PBEsol predicts that ordered Ge₀.₁₂₅Si₀.₈₇₅C (No. 156) has a calculated band gap of 1.86 eV.
GW (G0W0@PBE) gives LiBO₂ (No. 122) (uniaxially strained by -1.5% along [001], zero transverse strain) a calculated band gap of 9.99 eV. As measured, unstrained LiBO2 (P21/c) has an optical gap of 7.56 eV (vacuum-UV transmission cutoff).
PBEsol gives a 2D slab of ordered HfS₀.₅Se₁.₅ a calculated band gap of 0.47 eV.
LDA gives t-ZrO₂ (uniaxially strained by +1% along [110]) a calculated band gap of 3.85 eV. In the lab, unstrained ZrO2 (tetragonal, P42/nmc) shows a band gap of 5.8 eV.
optB88-vdW predicts that hexagonal Ge₂Sb₂Te₅ (uniaxially strained by +1% along [112̄0]) has a calculated band gap of 0.40 eV. Measurements on unstrained Ge2Sb2Te5 (hexagonal, P-3m1) find an optical gap of 0.5 eV.
revPBE gives D022 VPd3 (I4/mmm) (+2.4% biaxial strain in the (001) plane, other dimensions held) a calculated band gap of 0.00 eV.
HSE06 predicts that Na12In2CuAgO8 (Amm2) has a calculated band gap of 0.00 eV.
PBEsol predicts that AgInMo2O8 (I-4) (at 5 GPa) has a calculated band gap of 0.77 eV. Experimentally, AgInMo2O8 (phase not stated) has an optical gap of 2.25 eV (powder, nanostructure, hydrothermal nanosheets, UV-vis diffuse reflectance).
HSE06@PBE predicts that wurtzite ZnSe (P63mc) (+1.5% biaxial strain in the (0001) plane) has a calculated band gap of 2.32 eV. When unstrained ZnSe (wurtzite, P63mc) is measured, the band gap is 2.8 eV.
GW (G0W0@PBE) predicts that tetragonal PbTiO₃ (No. 99) has a calculated band gap of 3.28 eV.
HSE06@PBE predicts that ordered SnS₁.₂₅Se₀.₇₅ (No. 8) (ε_biax = -0.8% in the (001) plane) has a calculated band gap of 1.14 eV. When unstrained SnS1.25Se0.75 (alloy, P-3m1) is measured, the optical gap is 1.71 eV (300 K, piezoreflectance).
PBE predicts that TaZnB4 (Pmmm) has a calculated band gap of 0.00 eV.
HSE06 predicts that GaIn₅N₆ (No. 156) has a calculated band gap of 0.89 eV.
GW (G0W0@PBE) gives SnGe3O8 (C2/m) (+1% uniaxial strain along [001]) a calculated band gap of 3.49 eV.
PBEsol gives SrSnO₂ (No. 11) a calculated band gap of 1.72 eV.
HSE06 predicts that ordered Cd₀.₅Mg₀.₅S₀.₅Te₀.₅ (No. 160) has a calculated band gap of 1.53 eV.